Simulation summary

At the DFT (r2SCAN) level, Cs$_4$MgBr$_6$ (I4/mcm, no. 140) shows a volume of 44.7 Å^3/atom.

At the DFT (r2SCAN) level, Pt3NiFeY (P-6m2, No. 187) shows a formation energy of -0.60 eV/atom.

At the r2SCAN+rVV10 level, sodalite-type Li$_4$Ga$_3$Si$_3$O$_{12}$Cl shows a crystallographic density D$_x$ of 3.01 g/cc, an energy relative to the most stable decomposition products of 12 meV per atom and an atomisation energy per atom of 5.42 eV/atom.

According to hybrid DFT (HSE06), LiBaP (P6$_3$/mmc, no. 194) has a volume of 25.4 Å^3/atom.

At the r2SCAN+rVV10 level, Cs$_2$LiPrBr$_6$ (Fm$\bar{3}$m, no. 225) (remark: 4f moments left out) shows a net magnetization of 0.00 Bohr magnetons per atom.

At the DFT (PBEsol) level, Zr$_2$Cu$_2$Zn (P4/mbm, no. 127) shows a volume of 16.5 Å^3/atom.

According to anisotropic Eliashberg theory in r2SCAN, Mg$_3$ZrN (P3m1, no. 156) has an anisotropic Migdal–Eliashberg critical temperature T$_c$ calculated with r²SCAN of 0.0 K.

According to r2SCAN+rVV10, PdPtCl6 (P-1) has a volume of 21.9 Å^3/atom.

At the r2SCAN+rVV10 level, Sn5Sb4Te3 (P-3m1) shows a formation energy of -0.10 eV/atom.

At the DFT (r2SCAN) level, KNO3 (R3m) shows a hydrostatic charge constant (d$_h$) of 17.8 pC/N, a minimum principal strain per unit electric field along the polar axis of -4.0 pC/N, a largest shear component of the piezoelectric tensor d$_{ij}$ of 27.1 pC/N and a maximum thickness-shear electromechanical coupling coefficient k² of 11.6 %.

According to DFT (r2SCAN), Cs$_4$SnSiP$_4$ (I222, no. 23) has a formation energy of -0.55 eV/atom.

At the hybrid DFT (HSE06) level, monoclinic ZnAs$_2$ shows a calculated min. direct gap of 0.90 eV, a crystallographic density D$_x$ of 5.04 g/cc and an energy relative to the most stable decomposition products of -90 meV per atom. As measured, it has a band gap of 0.98 eV (300 K, exciton line in transmission plus binding energy) and a density of 4.94 g/cm³ (monoclinic).

At the DFT (r2SCAN) level, LiYSe (R$\bar{3}$m, no. 166) (remark: the magnetic order is undecided) shows a net magnetization of 0.28 Bohr magnetons per atom.

At the r2SCAN+rVV10 level, Sb$_3$Te (P$\bar{3}$m1, no. 164) (spin polarization neglected) shows a crystallographic density D$_x$ of 6.77 g/cc, an atomisation energy per atom of 2.71 eV/atom and a D(E$_F$) of 0.544 per eV per atom.

At the isotropic Eliashberg theory in PBEsol level, Ba$_2$PtGa (Amm2, no. 38) shows a T$_c$ (isotropic Migdal–Eliashberg) of 3.0 K.

At the DFT (r2SCAN) level, CaMn2Bi2 (P-3m1) shows a formation energy of -0.42 eV/atom.

At the r2SCAN+rVV10 level, YScS$_3$ (Cmcm, no. 63) shows a net magnetization of 0.00 Bohr magnetons per atom.

According to PBEsol, from the optical spectrum, LiMoO$_3$ (Imm2, no. 44) (wavelength: 633, thickness: 10) has an ω$_p$,intra of 4.90 eV.

At the optB86b-vdW level, Ba(IO3)2 (R3) shows a formation energy of -1.10 eV/atom. As measured, Ba(IO3)2 (monoclinic, C2/c) has a formation enthalpy of -1048 kJ/mol.

According to DFT (PBEsol), SbS$_2$ (P$\bar{3}$m1, no. 164) has a net magnetization of 0.00 Bohr magnetons per atom.

According to DFT (PBE), Na2LiHSe2 (R3m) has a volume of 20.8 Å^3/atom.

According to r2SCAN+rVV10, Sc(SO$_4$)Cl (Pnma, no. 62) has a net magnetization of 0.00 Bohr magnetons per atom.

At the PBEsol, Reuss's bound at 300 K level, YRu$_2$B$_2$ (Fddd, no. 70) shows a PBEsol Reuss bulk modulus K$_R$ at 300 K of 186.9 GPa.

According to PBEsol, Reuss's bound at 300 K, Y$_4$Se$_3$S$_3$ (R32, no. 155) has a PBEsol Reuss bulk modulus K$_R$ at 300 K of 68 GPa.

At the DFT (r2SCAN) level, Si2O(PO4)2 (R-3) shows a volume of 12.8 Å^3/atom.

According to DFT (PBEsol), TlPbSe2 (P4/mmm) has a volume of 27.4 Å^3/atom.

At the DFT (r2SCAN) level, Nb$_2$MoAu$_2$ (I4/mmm, no. 139) shows a volume of 17.1 Å^3/atom.

According to DD-r2SCANH with spin-orbit coupling, Cs$_2$MgH$_4$ (Pnma, no. 62) has a smallest vertical gap relative to the band gap E$_g$, both from DD-r2SCANH of 0.05 eV.

According to r2SCAN+rVV10, Na3BN2 (C2/m) has a net magnetization of 0.00 Bohr magnetons per atom.

At the vdW-DF-cx level, TmPtOS$_2$Cl (P$\bar{3}$m1, no. 164) shows a volume of 18.5 Å^3/atom.

According to DFT (r2SCAN), KBiHf$_2$O$_6$ (R3, no. 146) has a volume of 14.1 Å^3/atom.

At the DFT (r2SCAN) level, GdNi$_3$B$_2$ (P6/mmm, no. 191) shows a crystallographic density D$_x$ of 8.82 g/cc, an energy relative to the most stable decomposition products of 80 meV per atom, an atomisation energy per atom of 5.48 eV/atom and a D(E$_F$) of 0.56 per eV per atom.